r2SCAN meta-GGA predicts that Al3In2BN6 (space group P1) has an electron band mass of 0.31 m₀.
PBE+D3(BJ) predicts that a freestanding sheet of ordered AlSe0.5S0.5 (space group R3m) (3 layers) (remark: doubtful) has a CBM depth below vacuum of 4.1 eV.
When bulk GeI2 (P-3m1) is measured, the band gap is 2.59 eV (optical measurement). HSE06@PBE gives a freestanding sheet of CdI2-type GeI2 (space group P-3m1) (1 layer) a calculated energy band gap of 2.9 eV.
BLYP+D3 gives the (11-20) ordered Ga0.2Al0.8Sb surface (space group R3m) (4.3 Å film) (remark: doubtful: it includes the strain energy of another functional's geometry) a specific surface energy of 0.6 J m-2.
DFT (PBEsol) gives the (11-20) NiAgAl2 surface (space group R-3m) (8.4 Å film) an electron work function of 4.4 eV.
DFT (PBEsol) predicts that an In_Cd center in AuCdSn2 (space group P-3m1) (1 in 9) has an energy of substitution of 0.0 eV.
Experiment gives AlN (P63mc) a formation enthalpy of -76.5 kcal/mol, or -1.66 eV/atom (298 K). r2SCAN meta-GGA predicts that AlN (space group Fm-3m) (remark: doubtful: it includes the strain energy of another functional's geometry) has a formation energy of -1.5 eV per atom.
DFT (PBE) predicts that Cs3K9Zn2Se8 (space group Cm) has an electron band mass of 0.28 m₀.
SevenNet-0+D3(BJ) (machine-learned potential) predicts that a H_i^{0} center in ordered Sn0.75Ge0.25O2 (space group Pmmm) (24-atom cell, from the pure elements) has a defect formation enthalpy ΔH_f of 0.1 eV.
DFT (PBEsol) gives the (11-20) TaWN2 surface (space group P-6m2) (5.8 Å film) a specific surface energy of 2.6 J m-2.
Experiment gives Ta (Im-3m) a volume of 18.06 Å³/atom (diffraction). rev-vdW-DF2 gives Ta (space group Im-3m) a volume per atom of 18 Å³ per atom.
rev-vdW-DF2 gives a Vac_O^{0} center (next to 1 Al) in Bi2CoAlO6 (space group Pmm2) (30-atom cell) (remark: not the ground state) a cell spin magnetic moment of 10 μB and a largest local spin magnetic moment μ_spin of 2.670 μB.
DFT-LDA gives 1T-HfS2 (space group P-3m1) a hole eff. mass (directional harmonic avg.) of 0.591 m₀.
DFT (PBEsol) predicts that the (110) KIn3 surface (space group Fm-3m) (5.4 Å film) has a specific surface energy of 0.2 J m-2.
r2SCAN meta-GGA predicts that Au2In3Sn (space group R-3m) has a lattice parameter along the a axis of 4.670 Å and a c of 45.80 Å.
DFT-LDA gives a H_i^{0} center in InSb-I (32-atom cell) a largest host-atom relaxation distance of 0.520 Å.